Ga2TeSe (P-6m2), at 3 GPa by PBEsol+D3 → computed minimum direct band gap 0.158 eV [experiment: GaTe0.5Se0.5 (alloy, monoclinic, C2/m): band gap = 1.8 eV (nanostructure, photoluminescence)]
CsMgI3 (P63/mmc), on the lattice of CsMnI3 by PBE → reciprocal of the direction-averaged inverse hole effective mass 1.021 m₀
TiTaC$_2$ (#166) by optB88-vdW → density of states within about 0.2 eV of the Fermi energy 0.300 states/eV per atom, average Fermi velocity 6.709 10⁵ m/s
L12 Pd$_3$Fe, -2.4% biaxial strain in the (001) plane by PBE → density ρ 10.80 g/cm3, mean nearest-neighbor separation 2.683 angstrom, shortest Fe–neighbor distance in the first coordination shell 2.683 angstrom, longest Fe–X distance (X = first-shell neighbor) 2.759 angstrom, out-of-plane strain normal to (001) 3.032 %
MgZnPI (#156), +1.6% biaxial strain in the (0001) plane by r2SCAN → V/N 29.3 A^3/atom
MgSnN$_2$ (magnesium tin nitride) (#160) by PET-MAD-S 1.6 (machine-learned potential) → V/N 14.1 A^3/atom
PbBi$_2$Se$_4$, 2D form, +3% uniaxial strain in its plane, at right angles to a shortest lattice vector by PBEsol → electron affinity χ 5.26 eV
Hf$_3$NbO$_8$ (#115) by PBE → ΔH$_f$ -3.14 eV atom⁻¹
PtTe$_2$ (platinum ditelluride) (#164) by rev-vdW-DF2 → lowest zone-center optical phonon frequency (negative if imaginary) 106.8 cm^-1
CdZnSSe (P3m1) by Stillinger-Weber (force field) → elastic stiffness c44 33.80 GPa, Poisson's ratio (Voigt–Reuss–Hill average) 0.282, longitudinal sound speed in the polycrystalline material 4.771 km/s, speed of sound (shear waves, polycrystal) 2.628 km/s, θ$_D$ from the mean sound velocity 304.0 K
Al$_4$N$_3$P (#215) by optB88-vdW → ΔH$_f$ -1.17 eV atom⁻¹
rock salt silver chloride (#225), +3% shear strain between [001] and [110] by PBE → average electron effective mass 0.27 m₀ [experiment: unstrained AgCl (Fm-3m): electron mass = 0.302 m_e]
ScGaO$_3$ (#161), on the lattice of ScAlO3 by PBEsol → computed energy gap 4.75 eV
Mn$_6$ZnGaC$_2$ (#123) by MACE-MPA-0 (machine-learned potential) → B$_0$ 157 GPa
body-centered cubic gold by MACE-MPA-0 (machine-learned potential) → elastic stiffness c11 132.8 GPa, elastic stiffness c12 142.8 GPa, elastic stiffness c44 52.01 GPa
TlAlH4 (I4/mcm) by PBE (remark: doubtful: the gap is so narrow that the bands may be crossed or inverted) → computed minimum direct band gap 0.070 eV
Cd$_2$Zn$_3$S$_4$Se (#160) by Stillinger-Weber (force field) (remark: without LO-TO splitting) → top zone-centre optical mode 451 cm^-1
NbSeS, 2D form by PBEsol → density of states within about 0.2 eV of the Fermi energy 0.891 states/eV per atom
SiC2 (P-3m1), -1% biaxial strain in the (0001) plane by PET-OMAD-S (machine-learned potential) → E$_{strained}$ − E$_{unstrained}$ 3.325 meV atom⁻¹, average of the two in-plane principal stresses (tension taken as positive) -5.924 GPa
ZrTi$_9$Ge$_6$ (#38) by rSCAN → density of states within about 0.4 eV of the Fermi energy 0.668 states/eV per atom
BiVS4 (P-6m2) by PBE+D3(BJ) → cell parameter a 3.406 angstrom, c 12.01 angstrom, density ρ 5.343 g/cm3, mean nearest-neighbor separation 2.569 angstrom, shortest S–neighbor distance in the first coordination shell 2.421 angstrom, longest S–X distance (X = first-shell neighbor) 2.717 angstrom
fcc iridium (#225) by PBE → elastic stiffness c44 254.7 GPa [experiment: C44 = 256 GPa (single crystal, 300 K)]
Mo$_3$SnSe$_8$, 2D form by PET-MAD-S 1.6 (machine-learned potential) (remark: doubtful: it includes the strain energy of another functional's geometry) → ΔH$_f$ -0.38 eV atom⁻¹
GeSc$_2$Se$_2$Te$_2$ (#119), +0.75% biaxial strain in the (001) plane by MACE-MPA-0 (machine-learned potential) → V/N 27.0 A^3/atom
Cr$_3$C$_2$N (#189), -0.8% biaxial strain in the (0001) plane by PET-MAD-S 1.6 (machine-learned potential) → V/N 8.0 A^3/atom
LuInO$_3$ (#148) by r2SCAN → V/N 13.3 A^3/atom
CaSrHf$_2$O$_6$ (#123) by PBE → computed minimum direct band gap 4.033 eV
TiSn3S8 (R-3m) by PW91 → V/N 23.9 A^3/atom
CaMn$_2$S$_3$ (#164) by PBE+D2 → net magnetic moment μ 1.62 μB per atom
AgCu$_5$Sn$_2$ (#6), +2% biaxial strain in the (010) plane by PBE → density of states within about 0.2 eV of the Fermi energy 0.280 states/eV per atom
CsCl-type MgPd (Pm-3m) by EAM (force field) → V/N 18.0 A^3/atom [experiment: volume = 15.19 Å³/atom (diffraction)]
TaW$_2$Mo$_2$ (#8), +1.12% shear strain between [010] and [100] by PBEsol → density of states within about 0.2 eV of the Fermi energy 0.422 states/eV per atom, E$_{strained}$ − E$_{unstrained}$ 0.747 meV atom⁻¹, shear stress σ$_s$ 1.319 GPa